Q: What does PET-OMat-S (machine-learned potential) give for a Eu-on-Sr substitution in Al6Zn2Sr (P4/mmm, #123) (1 out of 4)?
A: The substitution energy E_sub is -0.23 eV.

Q: What does LAK give for Pd2HfP2 (P-3m1, #164)?
A: The density of states within about 0.4 eV of the Fermi energy is 0.538 states/eV per atom.

Q: What does r2SCAN give for Ca2Cu3Ge (P63/mmc)?
A: The formation energy per atom is -0.28 eV per atom.

Task: estimate the r2SCAN+rVV10+SOC result for a Sb-on-Y substitution in tetragonal NbYO4 (1 out of 8) (remark: doubtful: the cell's symmetry or starting geometry may have kept it from a lower structure).
Answer: substitution energy E_sub 8.02 eV

Task: estimate the PBEsol result for Bi3RuMnP (Pm, #6) (remark: not the ground state).
Answer: calculated electronic band gap 0.00 eV

Q: What does HSE06 give for In4MnMgS8 (R3m, #160)?
A: The largest single-site spin moment (m_max) is 4.461 μ_B.

Task: estimate the HISS result for the (110) face of Sn2InPd2RhY3 (Amm2, #38) (7.1 Å slab) (remark: doubtful: it includes the strain energy of another functional's geometry).
Answer: γ_surf 1.44 J/m²

Q: What does HSE12s give for Al3Pt2Y (P-3m1, #164) (remark: doubtful)?
A: The density of states within about 0.4 eV of the Fermi energy is 0.314 states/eV per atom.

Task: estimate the r2SCAN result for Sn substituting for In (6-fold site) in InSe (Pmmn) (1 in 12).
Answer: cell parameter a 4.139 Å, unit-cell parameter b 14.87 Å, unit cell dimension c 5.513 Å, average of the 6 shortest interatomic distances from the doping site 3.036 Å and per-atom volume change ΔV/V_0 0.793 %

Q: What does PBEsol give for Cu2Rh3Lu3Mg (Amm2, #38)?
A: The volume per atom is 17.5 A^3/atom.

Q: What does LDA give for MoWSnSe3S3 (Cm, #8) (remark: doubtful: it includes the strain energy of another functional's geometry)?
A: The ΔH_mix relative to SnWMoS6 (Cm) and SnWMoSe6 (Cm) is 5.384 meV/atom.

Q: What does PBEsol give for a Pb-on-Zr substitution (site 2 of 2) in Zr3SiO (Cmcm, #63) (Pb doping level: 16.7%)?
A: The density of states within about 0.4 eV of the Fermi energy is 0.535 states/eV per atom.

Task: estimate the LDA result for the (11-20) face of AlPtCaSr (R3m, #160) (8.6 Å slab).
Answer: calculated electronic band gap 0.00 eV

Task: estimate the HSE06 result for MgGeP2 (I-42d).
Answer: calculated max. energy gap near E_F 2.122 eV and calculated energy gap between occupied and unoccupied states 2.122 eV
Experiment gives MgGeP2 (sphalerite, F-43m) a band gap of 2.0 eV.

Task: estimate the MACE-MPA-0+D3(BJ) (machine-learned potential) result for a Se-on-O substitution (site 2 of 4) in BiIO4 (Pca2_1, #29) (1 out of 16).
Answer: substitution energy E_sub 2.90 eV

Task: estimate the HISS result for wurtz-stannite FeCu2SiS4.
Answer: calculated max. energy gap near E_F 2.745 eV, calculated energy gap between occupied and unoccupied states 2.745 eV and largest single-site spin moment (m_max) 3.536 μ_B
When FeCu2SiS4 (Pmn21) is measured, the ordered moment is 2.9 μB (for Fe, give or take 0.1, at 2 K, by neutron diffraction, on a powder).

Q: What does PBEsol give for a Zn-on-As substitution in SnRh2BaAs (I4mm, #107) (1 out of 5)?
A: The density of states within about 0.4 eV of the Fermi energy is 0.439 states/eV per atom.

Q: What does MS-PBEl give for the (010) face of TaSrF7 (P2_1/m, #11) (10.8 Å slab) (remark: doubtful: it includes the strain energy of another functional's geometry)?
A: The γ_surf is 0.17 J/m².

Task: estimate the SOGGA result for a Ru-on-Mg substitution in VMgO3 (Cmcm, #63) (1 out of 6).
Answer: calculated max. energy gap near E_F 0.248 eV and calculated energy gap between occupied and unoccupied states 0.248 eV

Task: estimate the optB88-vdW result for Ga4AgIr3La2 (P-4m2, #115).
Answer: density of states within about 0.4 eV of the Fermi energy 0.702 states/eV per atom

Q: What does r2SCAN give for the (110) surface of IrNiSi (F-43m) (15.4 Å film)?
A: The work function φ is 5.05 eV.

Task: estimate the r2SCAN+D3(BJ)-ATM result for ZrS2I2 (C2/m).
Answer: formation energy per atom -1.30 eV per atom

Q: What does HSE06 give for the (010) face of TiPbO3 (C2/m, #12) (3.8 Å slab)?
A: The electron affinity (EA) is 1.95 eV.

Q: What does r2SCAN+SOC give for ZrLiSe2 (P-3m1, #164) (remark: doubtful: it includes the strain energy of another functional's geometry)?
A: The formation energy per atom is -1.56 eV per atom.